Relaxed structures from a DFT study of interstitial Mo in Dy2O3 (Ia-3)

They can include metastable forms and reference structures, such as a clean host or a free molecule. Learned potentials proposed many of the starting structures, and made any amorphous part.

A periodic cell (Dy32MoO48, charge +4, atomic moments summing to 1.9 μB), relaxed in r2SCAN with forces of up to 0.14 eV/Å left:
81
Lattice="0 0 -10.5989 0 10.5989 0 10.5989 0 0" pbc="T T T"
Dy 7.912 7.568 -10.584
O 3.498 1.349 -9.534
O 6.799 3.929 -9.548
O 1.504 6.665 -9.525
O 9.043 9.151 -9.499
Mo 1.297 1.301 -9.355
O 9.788 1.384 -9.266
O 1.132 3.32 -9.233
O 3.931 4.268 -9.166
O 6.359 6.803 -9.212
O 4.26 9.092 -9.207
O 1.345 9.846 -9.249
O 6.675 1.075 -9.099
O 9.264 6.298 -9.083
Dy 5.313 2.685 -8.257
Dy 10.577 7.9 -8.267
Dy 2.353 5.309 -7.905
Dy 7.574 5.322 -7.935
Dy 8.282 10.574 -7.915
Dy 3.192 10.453 -7.807
Dy 5.344 7.913 -7.582
Dy 10.387 2.814 -7.432
O 1.362 1.133 -7.259
O 3.919 6.311 -6.804
O 6.692 9.556 -6.792
O 4.258 1.448 -6.675
O 6.309 3.8 -6.676
O 9.13 4.376 -6.684
O 1.055 6.793 -6.674
O 9.579 9.114 -6.661
O 1.419 3.922 -6.36
O 9.101 1.399 -6.33
O 6.789 6.681 -6.328
O 3.893 9.151 -6.247
Dy 2.683 2.356 -5.305
Dy 5.311 5.317 -5.287
Dy 10.589 5.346 -5.252
Dy 2.662 7.585 -5.284
Dy 7.949 8.279 -5.289
Dy 5.342 10.592 -5.26
Dy 10.544 10.58 -5.253
Dy 7.899 3.025 -5.248
O 6.791 1.387 -4.254
O 3.787 3.926 -4.296
O 1.513 9.255 -4.293
O 9.1 6.688 -4.222
O 1.073 1.504 -3.934
O 9.555 3.811 -3.9
O 4.268 6.799 -3.922
O 6.373 9.105 -3.918
O 3.917 1.056 -3.81
O 6.676 4.275 -3.807
O 1.384 6.351 -3.797
O 9.254 9.594 -3.786
Dy 5.318 2.661 -3.031
Dy 0.015 7.918 -3.036
Dy 7.559 0.022 -2.688
Dy 3.022 5.351 -2.69
Dy 2.33 10.572 -2.7
Dy 8.275 5.316 -2.648
Dy 10.569 2.694 -2.326
Dy 5.314 7.962 -2.322
O 9.166 1.097 -1.566
O 4.398 3.923 -1.47
O 1.42 4.23 -1.474
O 6.689 6.383 -1.501
O 3.935 9.576 -1.491
O 6.307 1.521 -1.351
O 1.076 9.057 -1.434
O 9.596 6.816 -1.343
O 9.121 3.944 -1.027
O 3.811 6.7 -1.046
O 6.825 9.261 -1.011
O 1.388 1.303 -0.752
Dy 10.233 10.263 -0.327
Dy 2.89 3.164 -0.17
Dy 10.586 5.349 -0.062
Dy 7.912 2.334 -0.022
Dy 5.354 5.364 -0.01
Dy 2.687 8.286 -0.033
Dy 5.33 10.567 -0.015

A periodic cell (Dy64MoO96, charge +4, atomic moments summing to 1.9 μB), relaxed in r2SCAN:
161
Lattice="-10.5989 -10.5989 0 -10.5989 0 -10.5989 0 -10.5989 -10.5989" pbc="T T T"
O -12.161 -12.038 -20.104
Mo -19.909 -19.907 -19.957
O -17.275 -16.94 -19.764
O -14.846 -14.41 -19.807
Dy -13.581 -15.91 -18.53
Dy -12.917 -10.628 -18.516
Dy -15.896 -13.244 -18.208
Dy -10.808 -7.795 -18.025
O -9.244 -9.484 -17.844
O -17.271 -14.882 -17.411
O -14.513 -11.647 -17.396
O -16.943 -19.753 -17.286
O -14.876 -17.411 -17.272
O -11.633 -12.087 -17.269
O -19.781 -17.289 -16.962
O -14.403 -14.533 -16.939
O -12.106 -9.2 -16.941
Dy -13.248 -18.212 -15.898
Dy -15.882 -15.886 -15.883
Dy -18.533 -13.586 -15.907
Dy -13.259 -12.923 -15.89
Dy -10.645 -10.636 -15.865
Dy -7.914 -8.253 -15.908
O -14.42 -19.81 -14.857
O -17.418 -17.271 -14.887
O -9.115 -11.961 -14.892
O -14.398 -9.232 -14.85
O -12.099 -14.523 -14.837
O -9.546 -9.088 -14.631
O -11.645 -17.4 -14.509
O -16.94 -14.404 -14.533
O -14.838 -12.099 -14.523
O -11.647 -6.788 -14.525
O -14.533 -16.943 -14.403
O -19.813 -14.852 -14.413
O -9.233 -14.855 -14.39
O -11.958 -11.619 -14.419
O -6.68 -9.534 -14.422
Dy -15.913 -18.535 -13.586
Dy -10.591 -13.248 -13.592
Dy -12.928 -15.89 -13.26
Dy -8.28 -10.598 -13.259
Dy -3.042 -10.588 -13.293
Dy -18.211 -15.897 -13.248
Dy -13.592 -10.593 -13.246
Dy -12.905 -5.295 -13.24
Dy -10.635 -18.512 -12.921
Dy -15.889 -13.258 -12.922
Dy -5.296 -13.237 -12.908
Dy -10.6 -7.949 -12.921
O -12.029 -20.11 -12.163
O -9.18 -16.984 -12.072
O -14.523 -14.84 -12.098
O -17.272 -11.639 -12.093
O -6.661 -11.637 -12.094
O -11.98 -9.547 -12.1
O -9.233 -6.34 -12.102
O -11.617 -14.42 -11.958
O -20.131 -12.139 -12.023
O -9.543 -12.103 -11.982
O -14.892 -9.111 -11.962
O -4.262 -9.077 -11.964
O -6.356 -6.782 -11.981
O -11.631 -3.76 -11.955
O -9.106 -9.231 -11.679
O -12.084 -17.266 -11.637
O -17.401 -14.512 -11.647
O -6.787 -14.525 -11.644
O -14.419 -11.96 -11.623
O -3.752 -11.953 -11.633
O -12.091 -6.662 -11.639
Dy -7.717 -18.032 -10.763
Dy -10.634 -15.859 -10.654
Dy -13.254 -13.589 -10.591
Dy -18.517 -12.914 -10.635
Dy -7.946 -12.921 -10.599
Dy -15.877 -10.63 -10.629
Dy -10.6 -10.605 -10.602
Dy -5.298 -10.604 -10.587
Dy -13.252 -8.284 -10.601
Dy -2.688 -8.273 -10.627
Dy -7.952 -7.616 -10.605
Dy -10.586 -5.299 -10.607
Dy -5.31 -5.304 -10.606
Dy -13.285 -3.04 -10.591
O -6.783 -9.234 -9.551
O -3.801 -6.673 -9.567
O -9.087 -14.638 -9.543
O -12.096 -11.988 -9.545
O -17.71 -9.252 -9.545
O -14.41 -6.673 -9.537
O -9.116 -3.839 -9.53
O -0.81 -9.22 -9.271
O -9.266 -0.744 -9.25
O -9.474 -17.885 -9.225
O -14.852 -14.395 -9.233
O -16.954 -12.108 -9.203
O -6.338 -12.102 -9.232
O -11.67 -9.11 -9.23
O -9.551 -6.779 -9.233
O -11.957 -14.903 -9.116
O -9.229 -11.683 -9.106
O -14.61 -9.548 -9.091
O -3.849 -9.532 -9.114
O -6.67 -6.344 -9.108
O -11.959 -4.262 -9.075
Dy -10.599 -13.261 -8.28
Dy -5.307 -7.952 -8.289
Dy -15.886 -7.915 -8.264
Dy -10.634 -2.695 -8.274
Dy -8.291 -5.303 -7.951
Dy -3.038 -5.277 -7.956
Dy -8.251 -15.898 -7.899
Dy -12.916 -10.603 -7.95
Dy -7.617 -10.605 -7.95
Dy -18.008 -10.742 -7.81
Dy -10.602 -7.952 -7.615
Dy -5.262 -2.699 -7.581
O -14.529 -11.644 -6.792
O -9.234 -9.553 -6.777
O -11.977 -6.356 -6.779
O -6.68 -4.265 -6.789
O -9.532 -14.42 -6.675
O -11.636 -12.097 -6.661
O -6.346 -9.109 -6.667
O -4.275 -6.788 -6.674
O -1.464 -6.225 -6.713
O -9.571 -3.799 -6.67
O -6.782 -11.981 -6.354
O -12.101 -9.234 -6.338
O -9.107 -6.669 -6.344
O -3.809 -3.918 -6.333
O -6.732 -1.441 -6.245
Dy -13.245 -12.906 -5.298
Dy -10.609 -10.589 -5.298
Dy -5.304 -10.607 -5.307
Dy -7.952 -8.291 -5.302
Dy -10.604 -5.307 -5.303
Dy -5.308 -5.3 -5.303
Dy -0.011 -5.252 -5.255
Dy -7.958 -3.026 -5.283
Dy -5.26 -0.007 -5.256
Dy -2.711 -7.574 -5.25
O -9.078 -11.966 -4.26
O -6.793 -6.676 -4.264
O -1.5 -3.917 -4.242
O -6.339 -3.8 -3.919
O -4.247 -1.497 -3.922
O -11.96 -11.632 -3.762
O -6.675 -9.57 -3.798
O -9.53 -9.117 -3.837
O -3.922 -6.33 -3.803
Dy -10.595 -13.285 -3.037
Dy -5.276 -7.958 -3.035
Dy -8.276 -10.641 -2.698
Dy -7.577 -5.256 -2.699
O -6.202 -6.704 -1.458
O -3.917 -4.235 -1.501
O -9.224 -9.298 -0.741
Dy -0.382 -0.347 -0.338
Dy -5.24 -5.242 -0.006

A periodic cell (Dy32MoO48, charge +3, atomic moments summing to 2.9 μB), relaxed in r2SCAN with forces of up to 0.15 eV/Å left:
81
Lattice="0 0 -10.5989 0 10.5989 0 10.5989 0 0" pbc="T T T"
Dy 7.921 2.341 -10.584
Dy 5.289 5.315 -10.572
Dy 7.936 7.59 -10.569
Dy 2.644 8.288 -10.572
Dy 0.029 10.596 -10.561
Dy 2.692 3.025 -10.534
Dy 0.009 5.348 -10.54
Dy 5.259 10.595 -10.539
O 6.805 3.927 -9.574
O 9.083 9.26 -9.571
O 3.809 1.39 -9.525
O 1.499 6.69 -9.51
O 9.529 1.51 -9.213
O 1.044 3.817 -9.188
O 6.328 6.803 -9.208
O 4.227 9.105 -9.197
O 6.679 1.058 -9.083
O 3.925 4.276 -9.084
O 9.214 6.362 -9.09
O 1.346 9.596 -9.074
Dy 5.286 2.667 -8.297
Dy 10.585 7.925 -8.317
Dy 3.034 0.019 -7.962
Dy 7.579 5.353 -7.974
Dy 8.276 10.591 -7.957
Dy 2.315 5.315 -7.926
Dy 0.022 2.686 -7.595
Dy 5.288 7.96 -7.598
O 1.436 1.088 -6.837
O 9.197 4.271 -6.794
O 3.914 6.377 -6.781
O 6.664 9.579 -6.768
O 6.242 3.906 -6.735
O 9.517 9.049 -6.718
O 4.287 1.522 -6.626
O 1.009 6.813 -6.628
O 1.484 3.94 -6.307
O 6.786 6.699 -6.327
O 3.791 9.258 -6.293
O 9.209 1.349 -6.116
Dy 0.305 10.298 -5.591
Dy 7.797 3.164 -5.436
Dy 2.675 2.329 -5.295
Dy 0.007 5.324 -5.311
Dy 5.257 5.347 -5.291
Dy 2.679 7.571 -5.269
Dy 7.918 8.291 -5.305
Dy 5.281 10.575 -5.289
O 7.095 1.352 -4.196
O 3.8 3.926 -4.23
O 9.095 6.675 -4.212
O 1.552 9.169 -4.202
Mo 9.3 1.304 -3.982
O 0.828 1.392 -3.939
O 9.513 3.504 -3.936
O 4.242 6.797 -3.898
O 6.335 9.093 -3.882
O 9.255 9.774 -3.895
O 3.929 1.075 -3.778
O 6.669 4.268 -3.84
O 1.344 6.316 -3.767
Dy 0.013 7.929 -2.959
Dy 5.303 2.682 -2.949
Dy 3.016 5.319 -2.621
Dy 8.264 5.301 -2.605
Dy 2.311 10.581 -2.603
Dy 7.439 10.452 -2.483
Dy 5.252 7.914 -2.263
Dy 0.153 2.807 -2.124
O 9.253 1.093 -1.788
O 6.677 6.314 -1.49
O 3.904 9.561 -1.47
O 6.338 1.449 -1.353
O 4.29 3.798 -1.362
O 1.454 4.362 -1.382
O 9.545 6.804 -1.362
O 1.024 9.119 -1.347
O 1.511 1.406 -1.017
O 9.157 3.935 -1.02
O 3.802 6.68 -1.012
O 6.699 9.152 -0.926

A periodic cell (Dy64MoO96, charge +3, atomic moments summing to 2.9 μB), relaxed in r2SCAN:
161
Lattice="-10.5989 -10.5989 0 -10.5989 0 -10.5989 0 -10.5989 -10.5989" pbc="T T T"
O -12.118 -11.962 -20.156
O -14.855 -14.404 -19.832
O -17.264 -16.942 -19.704
Dy -12.914 -10.619 -18.57
Dy -13.589 -15.899 -18.548
Dy -15.904 -13.256 -18.217
Dy -10.576 -7.924 -18.209
O -9.17 -9.524 -17.456
O -17.275 -14.842 -17.398
O -14.524 -11.637 -17.388
O -16.941 -19.679 -17.261
O -14.845 -17.384 -17.28
O -11.674 -12.157 -17.328
O -19.708 -17.274 -16.936
O -14.4 -14.516 -16.945
O -11.983 -9.261 -16.721
Dy -10.281 -10.917 -16.217
Dy -13.248 -18.213 -15.904
Dy -15.894 -15.904 -15.907
Dy -10.609 -15.896 -15.904
Dy -18.55 -13.592 -15.895
Dy -13.275 -12.909 -15.922
Dy -5.303 -10.605 -15.89
Dy -7.928 -8.285 -15.918
O -14.415 -19.832 -14.851
O -17.402 -17.277 -14.866
O -12.087 -14.457 -14.836
O -9.041 -12.028 -14.823
O -14.096 -9.253 -14.822
Mo -11.892 -9.306 -14.605
O -9.778 -9.216 -14.56
O -11.676 -7.103 -14.553
O -11.646 -17.382 -14.533
O -16.949 -14.402 -14.532
O -14.852 -12.112 -14.498
O -11.937 -11.421 -14.515
O -14.529 -16.944 -14.409
O -19.836 -14.891 -14.409
O -9.236 -14.856 -14.38
O -6.741 -9.537 -14.412
Dy -15.896 -18.551 -13.591
Dy -10.579 -13.27 -13.584
Dy -18.173 -15.883 -13.256
Dy -12.907 -15.901 -13.252
Dy -2.986 -10.604 -13.25
Dy -8.289 -10.623 -13.223
Dy -12.928 -5.306 -13.223
Dy -13.759 -10.755 -13.102
Dy -10.594 -18.549 -12.914
Dy -15.94 -13.298 -12.882
Dy -5.299 -13.248 -12.909
Dy -10.443 -7.802 -12.739
O -11.945 -9.521 -12.403
O -11.966 -20.151 -12.083
O -9.218 -16.953 -12.085
O -14.524 -14.868 -12.093
O -17.274 -11.647 -12.091
O -6.683 -11.646 -12.098
O -11.631 -14.395 -11.978
O -20.161 -12.095 -11.964
O -9.562 -12.089 -11.974
O -14.854 -9.159 -11.98
O -4.254 -9.109 -11.968
O -6.33 -6.793 -11.974
O -9.151 -6.241 -12.019
O -11.658 -3.817 -11.975
O -3.814 -11.98 -11.653
O -12.089 -17.268 -11.645
O -17.397 -14.523 -11.635
O -6.794 -14.533 -11.643
O -9.086 -9.198 -11.646
O -12.039 -6.68 -11.644
O -14.478 -12.047 -11.541
Dy -10.594 -21.189 -10.596
Dy -7.95 -18.209 -10.6
Dy -15.895 -15.902 -10.603
Dy -10.591 -15.903 -10.604
Dy -5.309 -15.889 -10.59
Dy -13.242 -13.624 -10.584
Dy -18.556 -12.907 -10.597
Dy -7.942 -12.918 -10.594
Dy -15.939 -10.607 -10.559
Dy -10.575 -10.621 -10.591
Dy -5.295 -10.607 -10.604
Dy -13.275 -8.27 -10.607
Dy -2.647 -8.291 -10.602
Dy -7.9 -7.582 -10.558
Dy -10.591 -5.259 -10.559
Dy -13.261 -2.988 -10.609
O -12.088 -11.961 -9.591
O -17.384 -9.214 -9.554
O -14.384 -6.677 -9.582
O -3.806 -6.675 -9.569
O -9.099 -14.522 -9.542
O -6.796 -9.232 -9.549
O -9.099 -3.921 -9.543
O -11.65 -9.091 -9.307
O -9.553 -17.398 -9.216
O -14.863 -14.4 -9.223
O -16.955 -12.099 -9.221
O -6.356 -12.099 -9.223
O -1.062 -9.112 -9.158
O -9.552 -6.791 -9.224
O -11.966 -14.848 -9.103
O -9.239 -11.62 -9.124
O -3.921 -9.567 -9.096
O -14.523 -9.541 -9.117
O -6.676 -6.335 -9.101
O -11.984 -4.254 -9.114
O -9.237 -1.037 -9.07
Dy -10.603 -13.247 -8.293
Dy -5.315 -7.956 -8.325
Dy -15.889 -7.938 -8.288
Dy -10.605 -2.685 -8.336
Dy -8.281 -15.894 -7.957
Dy -18.162 -10.593 -7.984
Dy -12.913 -10.599 -7.959
Dy -3.017 -5.258 -7.999
Dy -7.606 -10.595 -7.948
Dy -8.291 -5.298 -7.942
Dy -10.598 -7.949 -7.618
Dy -5.302 -2.643 -7.608
O -14.535 -11.637 -6.796
O -9.216 -9.548 -6.799
O -11.966 -6.339 -6.802
O -1.401 -6.346 -6.813
O -6.678 -4.244 -6.8
O -9.578 -14.423 -6.66
O -11.651 -12.098 -6.683
O -6.308 -9.11 -6.662
O -4.358 -6.721 -6.747
O -9.563 -3.77 -6.662
O -12.092 -9.229 -6.371
O -6.776 -11.959 -6.321
O -9.104 -6.664 -6.337
O -3.808 -3.924 -6.348
O -6.829 -1.362 -6.337
Dy -2.797 -7.439 -5.455
Dy -10.577 -15.891 -5.324
Dy -13.249 -12.917 -5.302
Dy -10.596 -10.602 -5.303
Dy -5.307 -10.623 -5.322
Dy -7.94 -8.285 -5.299
Dy -5.34 -5.259 -5.308
Dy -7.915 -3.036 -5.294
O -9.101 -11.982 -4.249
O -6.782 -6.676 -4.242
O -1.508 -4.007 -4.249
O -9.528 -9.107 -3.93
O -3.919 -6.345 -3.86
O -6.345 -3.815 -3.915
O -4.26 -1.502 -3.933
O -11.969 -11.67 -3.808
O -6.592 -9.548 -3.792
Dy -10.6 -13.258 -2.986
Dy -5.292 -7.923 -2.971
Dy -8.281 -10.601 -2.65
Dy -7.611 -5.31 -2.639
O -3.922 -4.282 -1.515
O -6.317 -6.814 -1.378
O -9.098 -9.232 -1.04
